DFT results

When LaSeF (P4/nmm) is measured, the band gap is 2.2 eV. Calculations on PbFCl-type LaSeF with hybrid DFT (HSE06) yield a calculated electronic band gap of 1.99 eV. With hybrid DFT (HSE06), we obtain for K2CsAs7P4 (P-1) a calculated smallest direct gap of 2.25 eV. Calculations on PbLiF3 (R3c) with an optimally tuned hybrid (PBE-based, with a spin-orbit correction) yield a calculated difference between the minimum direct gap and the fundamental gap with the optimally tuned hybrid functional of 0.01 eV. Calculations on SnI (R-3m) with r2SCAN+rVV10 yield a total magnetic moment per atom of 0.00 μB per atom. Calculations on Ca2Sr3Ge3 (I4cm) with DFT (r2SCAN) yield a density ρ of 3.80 g/cm3, an energy relative to competing phases of 61 meV per atom, a cohesive energy (E_coh) of 3.31 eV per atom and a density of states at the Fermi level of 0.27 per eV per atom. With a learned potential, which relaxed it where DFT didn't, we obtain for SnMg4Ca (Cmcm) a MLFF-relaxed volume of 25.97 Å³/atom, a MLIP formation energy of the MLIP-relaxed structure of -0.185 eV per atom and a ML-potential energy above competing phases at the potential's own optimised structure of 130 meV per atom. Measurements on CsSbSe2 (P21/c) find a density of 4.92 g/cm³ (direct density measurement). Calculations on CsSbSe2 (Cc) with DFT (r2SCAN) yield a density ρ of 3.80 g/cm3 and a cohesive energy (E_coh) of 2.88 eV per atom. Calculations on Li2MgZrO4 (I-4m2) with DFT (r2SCAN) yield a calculated electronic band gap of 3.68 eV. With r2SCAN's bands fitted to HSE06's (with spin-orbit coupling), we obtain for ScBiBr6 (R3) (temperature: 300, bands: hse06, carriers: holes, doping: 19) a bandgap of the input band structure (HSE06 with SOC) of 3.18 eV. Calculations on GaYTe2 (R-3m) with DFT (r2SCAN) yield an average volume per atom of 31.4 Å³/atom. Calculations on zinc-blende AgBr with at 0 K, r2SCAN yield a max. clamped EO coefficient r_ij of 4.17 pm/V, a max. n³r^S of 33.1 pm/V and a maximum clamped electro-optic figure of merit n³r/ε (ε along the field) of 5.20 pm/V. Calculations on Nb5Sb4 (I4/m) with r2SCAN, for the best-conducting or the mean polarisation yield an energy of the lowest-lying plasmon mode for the most conducting or the mean polarization of 18.82 eV. Calculations on Tl3Pd2Na (P6/mmm) with DFT (r2SCAN) yield a density ρ of 9.26 g/cm3, a cohesive energy (E_coh) of 2.67 eV per atom and a density of states at the Fermi level of 0.432 per eV per atom. Calculations on HfAc2CaS6 (P21/c) with r2SCAN with independent particles and HSE06's gap, at 589 nm yield a birefringence Δn at 589 nm for a photon energy below the direct gap of 0.057 and a real part of the refractive index at 589 nm (provided the direct gap exceeds the photon energy) of 2.57. With G₀W₀@r2SCAN, we obtain for tetragonal double perovskite TaYBa2O6 a r2SCAN-based G0W0 direct–fundamental gap difference of 0.05 eV. When AlRu (Pm-3m) is measured, the resistivity is 14.3 μΩ cm (polycrystal, 300 K, van der Pauw). With DFT (PBEsol), we obtain for CsCl-type AlRu a resistivity ρ at 300 K of 6.6 μΩ·cm. As measured, CdBa2TeO6 (I4/m) has a band gap of 3.3 eV (powder, diffuse reflectance). With G₀W₀@r2SCAN, we obtain for double perovskite CdBa2TeO6 a lowest direct r2SCAN+G0W0 bandgap of 3.35 eV and a r2SCAN-based G0W0 direct–fundamental gap difference of 0.00 eV. With DFT (r2SCAN), we obtain for TcReZr (Imma) an Allen-Dynes logarithmic average frequency ω_ln calculated with the r2SCAN functional of 13.7 meV, a r2SCAN London penetration depth λ_L in the clean limit of 62 nm, a r2SCAN superconducting coherence length in the clean limit of 10 nm, a relative width of the superconducting gap distribution on the Fermi surface (r2SCAN functional) of 30 % and a r2SCAN-calculated λ × mean-squared phonon energy of 377 meV². With r2SCAN+rVV10, we obtain for ScRuP (P-62m) (wavelength: 633, thickness: 10) a chroma C* of 0.00, an α_sol (flat surface) of 48 %, a visible light transmission (VLT) at 10 nm film thickness of 23 %, a hyperbolic bandwidth of 1.15 eV and an absolute reflectance anisotropy between polarizations at 633 nm of 18 points. Calculations on Nb3ZnNaO9 (R-3) with DFT (r2SCAN) yield a density ρ of 5.07 g/cm3, an energy relative to competing phases of 62 meV per atom and a cohesive energy (E_coh) of 6.01 eV per atom. With DFT (r2SCAN), we obtain for LiSrCu2P2 (P-3m1) a formation energy of -0.72 eV per atom. With DFT (r2SCAN), we obtain for CsGeF3 (R3m) a calculated electronic band gap of 4.32 eV. Calculations on Nb3Pb2TlO10 (P3m1) with DFT (r2SCAN) yield a formation energy of -2.35 eV per atom. Calculations on Ba3Ti3O12B2 (P31m) with r2SCAN with independent particles and HSE06's gap, where absorption reaches 1 per μm (remark: by direct transitions alone, 0.45 eV above the indirect gap) yield an optical absorption edge taken at α = 1 μm⁻¹ of 4.60 eV. With DFT (r2SCAN), we obtain for Tl2CaSr3N2 (Amm2) (wavelength: 830, thickness: 10) a chroma C* of 9, an α_sol (flat surface) of 53 %, a luminous transmittance T_lum at a film thickness of 10 nm of 50 % and a hyperbolic bandwidth of 1.13 eV. Calculations on Al3PdNb2 (P63/mmc) with r2SCAN+rVV10 yield a mean absorption cross section per unit volume of a small sphere in water at wavelengths from 700 to 1350 nm of 4.6 μm² per μm³ and a mean absorption cross section per unit volume of a small sphere in water at wavelengths from 400 to 700 nm of 14.3 μm² per μm³. Calculations on PtLiH2 (P4/mmm) with DFT (PBEsol) yield a total magnetic moment per atom of 0.00 μB per atom. With DFT (PBE), we obtain for AgTcMo2Ti4 (P4mm) an average volume per atom of 16.1 Å³/atom. Calculations on Pd4Zr3As4 (P-43m) with derived from perturbation theory for the dielectric response (r2SCAN) yield a refractive index for light polarised along the slowest principal axis of 4.24 and a mean Born dynamical charge on Pd of -2.13 e. Calculations on Sn2HgMgNa2 (P4/mmm) with r2SCAN+rVV10, from the optical spectrum yield an intraband plasma frequency of 7.21 eV. With r2SCAN+rVV10, we obtain for BiSbSe2S (R3m) a density ρ of 6.38 g/cm3, an energy relative to competing phases of 18 meV per atom and a cohesive energy (E_coh) of 3.12 eV per atom. Calculations on ZnS2 (Pa-3) with r2SCAN+rVV10 yield a pressure derivative of the average refractive index (dn/dP) of 7.64 10⁻³ per GPa, a largest stress-optical coefficient of 9.94 per TPa, a max. AOFM for longitudinal acoustic waves of 6.26 10⁻¹⁵ s³/kg and a maximum Brillouin figure of merit n⁷p²/(ρv) of 328 10⁻⁹ m² s/kg.